Simulation summary

When MnFeInGa [Pmmm] is calculated with optB88-vdW, the atomic volume is 15 A^3/atom. We ran r2SCAN+rVV10+SOC on MgPb₃S₃Se [R3m] and found that its atomic volume is 25 A^3/atom. When Ag₄Hg [Immm] is calculated with HSE06, the atomic volume is 18 A^3/atom. When CaCdGa₃ [F222] is calculated with PET-MAD-S 1.6 (machine-learned potential), the atomic volume is 21 A^3/atom. We ran r2SCAN+D3(BJ) on thortveitite-type In₂Ge₂O₇ [C2/m] and found that its atomic volume is 13 A^3/atom. Measurements on it find a volume of 12.73 Å³/atom (300 K, diffraction). We ran r2SCAN on La₂Se₃S [Imm2] and found that its atomic volume is 29 A^3/atom. We ran HSE06 on Mg₃Cu₂In [P4/mmm] (biaxially strained by -1.5% in the (001) plane) and found that its atomic volume is 18 A^3/atom. When AlO [Immm] is calculated with r2SCAN, the atomic volume is 13 A^3/atom. When BaAg2SnS4 [I222] (-1.2% uniaxial strain along [010]) is calculated with MACE-MPA-0 (machine-learned potential), the atomic volume is 26 A^3/atom. In experiments on unstrained BaAg2SnS4 (I222), the volume is 24.78 Å³/atom (diffraction). We ran PET-MAD-S 1.6 (machine-learned potential) on W2ZnO4 [Fd-3m] and found that its atomic volume is 11 A^3/atom. We ran Stillinger-Weber (force field) on Cd3ZnSe3Te [Pm] (-0.8% biaxial strain in the (010) plane) and found that its atomic volume is 28 A^3/atom. When Zr₂RuN₃ [P-3m1] is calculated with PET-OMat-S (machine-learned potential), the atomic volume is 11 A^3/atom. When TiRuTe [F-43m] is calculated with PET-OMAD-S (machine-learned potential), the atomic volume is 19 A^3/atom. We ran SCAN on tetragonal Pt₂Si and found that its atomic volume is 15 A^3/atom. In the lab, it shows a volume of 15.49 Å³/atom (diffraction). We ran r2SCAN on Ti₂Pt₂Pd₂InAl [P-4m2] and found that its atomic volume is 16 A^3/atom. When La₂PtZnN [P4/mmm] is calculated with MS-B86bl, the atomic volume is 21 A^3/atom. When ScInAl₂N₄ [C2/m] is calculated with r2SCAN, the atomic volume is 10 A^3/atom. When AlGaSe₄ [P1] is calculated with LDA, the atomic volume is 25 A^3/atom. We ran PBEsol on TiAgGa [P4/nmm] and found that its atomic volume is 16 A^3/atom. We ran HISS on Sn₇Ge₆PbSi₂ [Pm] and found that its atomic volume is 28 A^3/atom. When BeCdGe₂As₄ [I-4] is calculated with r2SCAN, the atomic volume is 22 A^3/atom. When In2Ge2Ga2TeSe5 [Amm2] is calculated with PBEsol, the atomic volume is 23 A^3/atom. When Mg₃HgS₂Te₂ [P3m1] is calculated with PET-OMat-S (machine-learned potential), the atomic volume is 29 A^3/atom. When Ti₃In [I4/mmm] (+1% strain applied along the [001] axis) is calculated with HSE06, the atomic volume is 18 A^3/atom.